Calculated properties

Q: What does DFT-r2SCAN give for Ba<sub>5</sub>Co<sub>2</sub>BiO<sub>10</sub> (Cm)?
A: The maximum local spin moment is 2.810 μB.

Task: estimate the PBE+D3(BJ) result for Sn<sub>2</sub>S<sub>2</sub>TeSe (P3m1).
Answer: formation energy -0.34 eV per atom

Task: estimate the DFT-PBEsol result for CeCrAsS (P4/nmm).
Answer: formation energy -0.96 eV per atom

Q: What does GFN1-xTB (tight binding) give for Pb<sub>4</sub>CdSeTe<sub>4</sub> (R3m)?
A: The lowest optical phonon frequency at Γ (imaginary shown as negative) is 41.14 1/cm.

Task: estimate the DFT-PBE result for Cd<sub>4</sub>HgSe<sub>2</sub>Te<sub>3</sub> (Imm2) (-1% isotropic strain within the (100) plane).
Answer: energy difference ΔE with respect to the unstrained lattice 1.274 meV atom⁻¹ and mean in-plane normal stress in the tension-positive convention -0.611 GPa

Task: estimate the GFN1-xTB (tight binding) result for GeTi<sub>3</sub>O<sub>8</sub> (P312) (under uniaxial strain of -4.5% in the [0001] direction) (remark: without LO-TO splitting).
Answer: maximum zone-center phonon frequency (no LO-TO splitting) 949 1/cm

Task: estimate the r2SCAN+rVV10 result for Ba<sub>2</sub>SrTi<sub>3</sub>O<sub>9</sub> (P-3m1).
Answer: computed band gap 2.11 eV

Task: estimate the optB88-vdW result for CdO (P6<sub>3</sub>/mmc).
Answer: computed band gap 0.00 eV
Experiment gives CdO (rocksalt, Fm-3m) a band gap of 0.84 eV (300 K, indirect).

Q: What does EAM (force field) give for Fe<sub>3</sub>Co (R-3m) (under uniaxial strain of -0.5% in the [11-20] direction)?
A: The energy difference ΔE with respect to the unstrained lattice is 0.053 meV atom⁻¹ and the axial stress under uniaxial loading (tensile positive) is -0.330 GPa.

Q: What does PBE+D3(BJ) give for zinc-blende GaAs (F-43m) (-1.5% biaxial strain in the (001) plane)?
A: The mean atomic volume is 22.8 Å³/atom.
As measured, unstrained GaAs (F-43m) has a volume of 22.59 Å³/atom (diffraction).

Task: estimate the DFT-PBE result for Li3PS4 (I-42m) (+1.5% biaxial strain in the (110) plane, other dimensions held) (remark: doubtful).
Answer: directionally averaged hole effective mass (harmonic mean) 1.546 m₀

Task: estimate the DFT-PBEsol result for Cu<sub>4</sub>In<sub>3</sub>AlO<sub>8</sub> (P2/m) (under uniaxial strain of +1% in the [001] direction) (remark: doubtful).
Answer: directionally averaged hole effective mass (harmonic mean) 1.578 m₀